DFT results

Sc2Ru12P7 (P-6) / DFT (r2SCAN) / theoretical band gap 0.00 eV
cristobalite-like boron phosphate / DD-r2SCANH / theoretical band gap 12.11 eV
Cr4SiS8 (F-43m) / hybrid DFT (HSE06) / theoretical band gap 1.77 eV
Ba3SSe2 (P-3m1) / hybrid DFT (HSE06) / theoretical band gap 2.86 eV
ordered Ga0.25Al0.75N (Pm) / G0W0 with spin-orbit coupling / theoretical band gap 5.52 eV [experiment: Ga0.25Al0.75N (alloy, P63mc): band gap = 5.2 eV (film, doped, 295 K, photoluminescence)]
hafnium trisulfide (HfS3) (P21/m) / hybrid DFT (HSE06) / theoretical band gap 1.99 eV [experiment: optical gap = 2.8 eV (ZrSe3 type, optical absorption)]
GeLaPtSi (Cmcm), non-spin-polarized / DFT (r2SCAN) / theoretical band gap 0.00 eV
AuScS2 (R-3m) / DD-RSH-CAM with spin-orbit coupling / theoretical band gap 2.48 eV
Al4GeO8 (C2/m) / hybrid DFT (HSE06) / theoretical band gap 5.93 eV
GePtSr (Pnma) / DFT (r2SCAN) / theoretical band gap 0.00 eV
orthorhombic yttrium tungstate / hybrid DFT (HSE06) / theoretical band gap 6.22 eV
chalcopyrite-type ZGP / DD-r2SCANH with spin-orbit coupling / theoretical band gap 1.88 eV [experiment: band gap = 2.2 eV]
Gd3InO6 (Ia-3) / hybrid DFT (HSE06) / theoretical band gap 3.67 eV
stannite CuGaSe4Zn2 (I-42m) / DD-r2SCANH with spin-orbit coupling / theoretical band gap 1.85 eV
AlGeO3 (P-31m) / an optimally tuned hybrid with spin-orbit coupling / theoretical band gap 6.27 eV
F5InMg (C2/c) / an optimally tuned hybrid with spin-orbit coupling / theoretical band gap 10.45 eV
AlO8Te2V (P21/c) / r2SCAN+U+rVV10 / theoretical band gap 2.96 eV [experiment: band gap = 2.9 eV (UV-vis diffuse reflectance)]
trigonal magnesium arsenide / hybrid DFT (HSE06) / theoretical band gap 1.54 eV [experiment: Mg3As2 (cubic, Ia-3): band gap = 2.6 eV]
ScNbRu2 (Fm-3m) / DFT (r2SCAN) / theoretical band gap 0.00 eV
clathrate-I Ge19I4Sb4 / r2SCAN0 / theoretical band gap 2.50 eV [experiment: Ge19I4Sb4 (phase not stated): band gap = 1.16 eV (298 K)]
CaPd5 (P6/mmm) / DFT (r2SCAN) / theoretical band gap 0.00 eV
ordered Mg0.5Hg0.5Te (I-42d) / hybrid DFT (HSE06) / theoretical band gap 1.56 eV
La4O22Si4Ti5 (C2/m) / hybrid DFT (HSE06) / theoretical band gap 1.13 eV
Ag5Pt3 (R-3m) / DFT (r2SCAN) / theoretical band gap 0.00 eV